[r2SCAN+D3(BJ)] BiSbOS2 (space group P4/nmm): a = 3.893 Å, unit-cell edge length c = 13.64 Å, ρ = 6.600 g/cc, average distance from each atom to its closest neighbor = 2.443 Å
[r2SCAN+D3(BJ)] W2VS3Se3 (space group Cm), biaxial ε_∥ = +3%, (100) plane: a = 15.40 Å, b = 3.340 Å, unit-cell edge length c = 7.569 Å, ρ = 6.992 g/cc, average distance from each atom to its closest neighbor = 2.421 Å, minimum first-shell distance around W = 2.368 Å
[DFT-r2SCAN] ZnHgV2O7 (space group C2), C2 configuration, 100% heteroatomic pairs: a = 7.074 Å, b = 8.585 Å, unit-cell edge length c = 4.947 Å, ρ = 5.460 g/cc, average distance from each atom to its closest neighbor = 1.784 Å
[DFT-r2SCAN] Ti2TaIr (space group Ama2): a = 5.051 Å, b = 7.144 Å, unit-cell edge length c = 7.118 Å, ρ = 12.13 g/cc, average distance from each atom to its closest neighbor = 2.590 Å
[DFT-r2SCAN] Cd3SbI3 (space group Pm): a = 7.667 Å, b = 4.765 Å, unit-cell edge length c = 7.975 Å, ρ = 4.788 g/cc, average distance from each atom to its closest neighbor = 2.813 Å, lattice angle β of the conventional cell = 91.52 degrees
[DFT-r2SCAN] VNiGa (space group P63/mmc): a = 4.118 Å, unit-cell edge length c = 5.107 Å, ρ = 7.942 g/cc, average distance from each atom to its closest neighbor = 2.436 Å
[DFT-PBEsol] TiTe3 (space group P4/mmm), -2% biaxial strain in the (110) plane: a = 4.239 Å, unit-cell edge length c = 5.932 Å, ρ = 6.714 g/cc, average distance from each atom to its closest neighbor = 2.951 Å, minimum first-shell distance around Te = 2.951 Å, d_max from Te to its first coordination shell = 3.042 Å
[r2SCAN+D3(BJ)] Ti3STe5 (space group P3m1), +3% biaxial strain in the (0001) plane: a = 3.810 Å, unit-cell edge length c = 19.06 Å, ρ = 5.639 g/cc, average distance from each atom to its closest neighbor = 2.707 Å, minimum first-shell distance around Te = 2.768 Å, d_max from Te to its first coordination shell = 2.829 Å
[DFT-r2SCAN] K2TaCl6 (space group Fm-3m): a = 9.870 Å, ρ = 3.260 g/cc, average distance from each atom to its closest neighbor = 2.644 Å, minimum first-shell distance around K = 3.490 Å, d_max from K to its first coordination shell = 3.490 Å; vs measured: a = 9.993 Å (293 K, diffraction); K2TaCl6 (phase not stated): density 3.017 g/cm³
[DFT-r2SCAN] SnTaO3 (space group C2), +1.6% biaxial strain in the (100) plane: a = 5.273 Å, b = 9.333 Å, unit-cell edge length c = 7.168 Å, ρ = 6.763 g/cc, average distance from each atom to its closest neighbor = 2.040 Å, minimum first-shell distance around Ta = 1.936 Å
[DFT-r2SCAN] Fr2Pd2Br3Cl3 (space group R-3m): a = 7.329 Å, unit-cell edge length c = 17.93 Å, ρ = 6.003 g/cc, average distance from each atom to its closest neighbor = 2.797 Å
[DFT-r2SCAN] VTi5C6 (space group C2/m), +0.75% biaxial strain in the (100) plane: a = 5.250 Å, b = 9.190 Å, unit-cell edge length c = 5.305 Å, ρ = 4.992 g/cc, average distance from each atom to its closest neighbor = 2.140 Å, minimum first-shell distance around C = 2.128 Å
[DFT-r2SCAN] Y2BiO2 (space group I4/mmm): a = 3.869 Å, unit-cell edge length c = 13.49 Å, ρ = 6.888 g/cc, average distance from each atom to its closest neighbor = 2.491 Å; vs measured: a = 3.874, c = 13.262 Å (ThCr2Si2 type, polycrystal, post-oxidized with Y2O3, excess O incorporated, powder XRD Rietveld)
[DFT-r2SCAN] TiNb3Co7Cu (space group R3m): a = 4.735 Å, unit-cell edge length c = 23.01 Å, ρ = 8.949 g/cc, average distance from each atom to its closest neighbor = 2.446 Å, minimum first-shell distance around Ti = 2.630 Å, d_max from Ti to its first coordination shell = 2.887 Å
[DFT-r2SCAN] Pb3Si13 (space group R3m), P = 6 GPa: a = 3.924 Å, unit-cell edge length c = 77.94 Å, ρ = 4.729 g/cc, average distance from each atom to its closest neighbor = 2.353 Å, minimum first-shell distance around Si = 2.286 Å, d_max from Si to its first coordination shell = 2.591 Å
[DFT-r2SCAN] Mn8Ge (space group I4/mmm), biaxial ε_∥ = +0.8%, (001) plane: a = 7.510 Å, unit-cell edge length c = 3.472 Å, ρ = 8.684 g/cc, average distance from each atom to its closest neighbor = 2.362 Å, minimum first-shell distance around Mn = 2.326 Å, d_max from Mn to its first coordination shell = 2.660 Å
[DFT-PBEsol] LuV2 (space group P6/mmm): a = 4.493 Å, unit-cell edge length c = 2.944 Å, ρ = 8.933 g/cc, average distance from each atom to its closest neighbor = 2.711 Å
[DFT-r2SCAN] CeFeGe2 (space group Cmcm): a = 4.154 Å, b = 16.82 Å, unit-cell edge length c = 4.159 Å, ρ = 7.798 g/cc, average distance from each atom to its closest neighbor = 2.512 Å
[DFT-r2SCAN] Zr2MoSi2 (space group P4/mbm): a = 6.714 Å, unit-cell edge length c = 3.799 Å, ρ = 6.489 g/cc, average distance from each atom to its closest neighbor = 2.564 Å, minimum first-shell distance around Si = 2.417 Å, d_max from Si to its first coordination shell = 2.798 Å
[HSE06+D3] W2TiS5Te (space group Cm), biaxial ε_∥ = -1%, (001) plane: a = 15.90 Å, b = 3.215 Å, unit-cell edge length c = 7.502 Å, ρ = 6.628 g/cc, average distance from each atom to its closest neighbor = 2.411 Å, minimum first-shell distance around Te = 2.707 Å
[DFT-r2SCAN] Mn6Fe3Co2Ni (space group Cm), Cm order with 67% unlike pairs: a = 8.903 Å, b = 7.300 Å, unit-cell edge length c = 4.268 Å, ρ = 9.190 g/cc, average distance from each atom to its closest neighbor = 2.381 Å
[r2SCAN+D3(BJ)] C6N4 (space group P21/c), +1.6% biaxial strain in the (010) plane: a = 6.964 Å, b = 5.895 Å, unit-cell edge length c = 9.533 Å, ρ = 1.408 g/cc, average distance from each atom to its closest neighbor = 1.201 Å, minimum first-shell distance around C = 1.158 Å; vs measured: C6N4 (P21/c): b = 6.214 Å (295 K, diffraction, on the paper's own axes)
[DFT-r2SCAN] SrIr2O6 (space group P-31m): a = 5.305 Å, unit-cell edge length c = 5.200 Å, ρ = 7.442 g/cc, average distance from each atom to its closest neighbor = 2.030 Å, minimum first-shell distance around O = 1.967 Å, d_max from O to its first coordination shell = 1.967 Å
[DFT-r2SCAN] Au4AgSn (space group C2/m): a = 5.084 Å, b = 8.914 Å, unit-cell edge length c = 5.074 Å, ρ = 15.24 g/cc, average distance from each atom to its closest neighbor = 2.933 Å, lattice angle β of the conventional cell = 105.9 degrees
[HSE06+D3] C4Br4S3 (space group P-1), P = 1 GPa: a = 7.736 Å, b = 8.103 Å, unit-cell edge length c = 8.851 Å, ρ = 3.132 g/cc, average distance from each atom to its closest neighbor = 1.705 Å, minimum first-shell distance around S = 1.706 Å
[DFT-r2SCAN] SnPdTe3Se (space group P3m1), biaxial ε_∥ = -0.75%, (0001) plane: a = 4.051 Å, unit-cell edge length c = 11.38 Å, ρ = 7.049 g/cc, average distance from each atom to its closest neighbor = 2.796 Å, minimum first-shell distance around Te = 2.683 Å, d_max from Te to its first coordination shell = 3.548 Å
[DFT-HSE06] CdHg3MgTe5 (space group R3m), P = 6 GPa: a = 4.465 Å, unit-cell edge length c = 54.25 Å, ρ = 7.322 g/cc, average distance from each atom to its closest neighbor = 2.721 Å, minimum first-shell distance around Hg = 2.734 Å, d_max from Hg to its first coordination shell = 2.744 Å
[DFT-r2SCAN] Ta5Al (space group Cmmm), +2.25% uniaxial strain along [010]: a = 4.492 Å, b = 13.93 Å, unit-cell edge length c = 3.415 Å, ρ = 14.48 g/cc, average distance from each atom to its closest neighbor = 2.819 Å, minimum first-shell distance around Ta = 2.815 Å
[DFT-PBEsol] Mn2IrCo2PdAl2 (space group Imma): a = 5.962 Å, b = 11.65 Å, unit-cell edge length c = 5.814 Å, ρ = 9.544 g/cc, average distance from each atom to its closest neighbor = 2.523 Å
[DFT-r2SCAN] Ba2NiPtRu2Ge4 (space group P-4m2), +2.25% biaxial strain in the (001) plane: a = 4.224 Å, unit-cell edge length c = 12.05 Å, ρ = 7.888 g/cc, average distance from each atom to its closest neighbor = 2.645 Å, minimum first-shell distance around Pt = 2.467 Å, d_max from Pt to its first coordination shell = 2.467 Å
[r2SCAN+D3(BJ)] Lu2S3 (space group R-3m): a = 3.880 Å, unit-cell edge length c = 28.78 Å, ρ = 5.924 g/cc, average distance from each atom to its closest neighbor = 2.616 Å; vs measured: Lu2S3 (rhombohedral, R-3c): density 6.26 g/cm³ (298 K)
[DFT-r2SCAN] La4SnSe3 (space group I4/mmm), [110] axis strained uniaxially by -0.75%: a = 6.233 Å, unit-cell edge length c = 12.49 Å, ρ = 6.239 g/cc, average distance from each atom to its closest neighbor = 3.102 Å, minimum first-shell distance around La = 3.077 Å, d_max from La to its first coordination shell = 3.167 Å